First-principles data

compound  space group  functional  remark  V/N [Å³ per atom]  experimental value
WPt2Ni  I4/mmm  r²SCAN  -  14.1  -
AuAl  I4/mcm  EAM (force field)  -  25.1  -
CsAuTeSe2  C2/c  PET-OMat-S (machine-learned potential)  -  36.5  -
Ba2TiSnO6  Fm-3m  optB88-vdW  -  13.9  -
NaIO3  Pnma  HSE06  -  15.2  volume 14.94 Å³/atom (diffraction)
V9Ir  C2/m  r2SCAN+SOC  -  13.2  -
Ir4Co5  I4/mmm  GGA-PBEsol  -  12.0  -
FeMn3Co2Pt4  Amm2  r²SCAN  not the ground state  14.1  -
KZn4P3  R-3m  MACE-MPA-0+D3(BJ) (machine-learned potential)  -  19.5  volume 20.19 Å³/atom (200 K, diffraction)
Cs2GeF2Cl4  I4/mmm  SevenNet-l3i5 (machine-learned potential)  -  30.0  -
V3Cr  C2/m  vdW-DF2  -  13.5  -
wolframite InTaO4  P2/c  GGA-PBEsol  -  12.1  volume 11.98 Å³/atom (diffraction)
cubic GeSe  -  rev-vdW-DF2  -  22.3  GeSe (Pnma): volume 22.57 Å³/atom (diffraction)
SrCaAuAl  Amm2  r²SCAN  -  29.3  -
Ge4C  C2/m  r²SCAN  -  18.0  -
SrPtCuAl5  Imm2  GGA-PBEsol  -  18.2  -
Hg8Se3STe4  C2  GGA-PBEsol  -  31.2  -
Ba2CaRuO6  Fm-3m  MACE-MPA-0 (machine-learned potential)  not the ground state  15.0  -
Ti5TaCo4  P4/mmm  EAM (force field)  -  14.9  -
Ta8Ga  Immm  PET-MAD-S 1.6 (machine-learned potential)  -  17.7  -
ZrPtNi3Pd  R3m  EAM (force field)  -  13.8  -
HfVSe3Te  Pm  r2SCAN+D3(BJ)  -  24.1  -
BaSn2Te3  P-3m1  PET-OMat-S (machine-learned potential)  -  36.8  -
Ca2Ti2S3O3  Fmm2  MACE-MPA-0 (machine-learned potential)  -  16.3  -
Ca3Ga2O6  I4/mmm  GGA-PBEsol  -  12.2  -
NbGa  I41/amd  r2SCAN+D3(BJ)-ATM  -  16.4  -
Cs2MgCrH6  P-3m1  LAK  -  17.8  -
HfZrIr2W2  Imm2  GGA-PBEsol  -  17.2  -
MoCoGe  Pnma  r²SCAN  -  13.2  -
Sc2S3  Fddd  HSE06  -  21.3  -
Ag7Cu3  P4/mmm  PET-OMAD-S (machine-learned potential)  -  15.0  -
FrAgF5  C2/m  PET-MAD-S 1.6 (machine-learned potential)  -  18.4  -